We ran r2SCAN+D3(BJ)-ATM+SOC on zeta′-Au5Sn (-0.75% uniaxial strain along [0001]) and found that its volume is 18 Å³/atom. As measured, unstrained Au5Sn (R32) has a volume of 17.88 Å³/atom (diffraction). We ran DFT-r2SCAN on SnGeTiO6 in P312 and found that its lowest optical phonon at the zone centre (negative if imaginary) is 114.3 cm⁻¹.